First-principles data

Compound; Space group; Case; Functional; Volume [Å³/atom]; experiment
ordered HfTaS0.5Se3.5; P3m1, No. 156; -; rev-vdW-DF2; 23; -
VHfTi2N4; R3m, No. 160; ε_biax = +3% in the (0001) plane; MACE-MPA-0 (machine-learned potential); 10; -
cobalt; Pm-3n, No. 223; -; r²SCAN; 11; Co (Fm-3m): volume = 11.17 Å³/atom (diffraction)
RuBaPF; P4/nmm, No. 129; +1% strain applied along the [100] axis; r²SCAN; 20; -